- O5 Ta1 V1 in P-1: r²SCAN+D3(BJ) V/N 10.9 A^3/atom; vs experiment: O5 Ta1 V1 (Pnma): volume = 16.19 Å³/atom (diffraction)
- ilmenite cobalt metatitanate: r2SCAN V/N 10.2 A^3/atom; vs experiment: volume = 10.31 Å³/atom (diffraction)
- Ba2 F2 O1 Se2 V2 in I4/mmm: LDA (remark: not the ground state; doubtful: it relaxed to a cell whose proportions differ from the given one's by over 8%) V/N 17.0 A^3/atom
- Al2 In4 P3 Sb3 in P3m1: r2SCAN V/N 28.4 A^3/atom
- Bi1 O4 Rb2 Sb1 in C2: PBEsol V/N 20.8 A^3/atom
- AuInTe2 in P1: LDA V/N 28.7 A^3/atom
- Ag2 Ni3 Sn2 in R-3m: MACE-MPA-0 (machine-learned potential) V/N 16.3 A^3/atom
- Au1 Ir1 La1 in P-6m2: GAM (remark: doubtful: it relaxed to a cell whose proportions differ from the given one's by over 8%) V/N 24.1 A^3/atom
- ScRhAu2 in P4/mmm, +1.5% uniaxial strain along [110]: AM05 V/N 16.2 A^3/atom
- C4 Hf1 V1 W2 in P4/mmm: r²SCAN+SOC V/N 10.5 A^3/atom
- Co1 Y3 Zn2 in P4/mmm: r2SCAN V/N 21.6 A^3/atom
- Ge1 Hg1 P4 Sn1 Zn1 in I-4: AM05 V/N 22.4 A^3/atom
- As2 Ba1 O8 Zr1 in C2/m: SevenNet-0 (machine-learned potential) V/N 16.9 A^3/atom
- CrAs2 in C2/m, +4.5% uniaxial strain along [001]: r²SCAN+SOC V/N 15.5 A^3/atom
- Be1 Br1 Cl3 Cu2 in Cm, biaxial ε∥ = -1.6%, (010) plane: PET-OMat-S (machine-learned potential) V/N 21.3 A^3/atom
- Ag1 Cu1 La2 Si2 in P-6m2: HSE06 V/N 22.6 A^3/atom
- Hg3 Te5 Zn2 in I-4m2: r2SCAN V/N 32.6 A^3/atom
- Cd3 Hg1 S1 Te3 in R3m: PET-OMAD-S (machine-learned potential) V/N 31.8 A^3/atom
- N2 Se1 Zr2 in P63/mmc, P = 8 GPa: LDA V/N 14.0 A^3/atom
- molybdenum dinitride in P-6m2, biaxial ε∥ = -2%, (0001) plane: rVV10 V/N 9.5 A^3/atom
- Ba1 H6 Ni1 Zn1 in P-6m2: HSE06 V/N 10.3 A^3/atom
- Al2 Se5 in C2/m: HSE06+D3(BJ) V/N 23.3 A^3/atom
- Ba1 Ca2 Mg1 Sr2 in I-4m2: HSE03 V/N 47.6 A^3/atom
- yttrium orthoniobate in I41/amd: optPBE-vdW V/N 14.9 A^3/atom; vs experiment: YNbO4 (C2/c): volume = 12.36 Å³/atom (diffraction)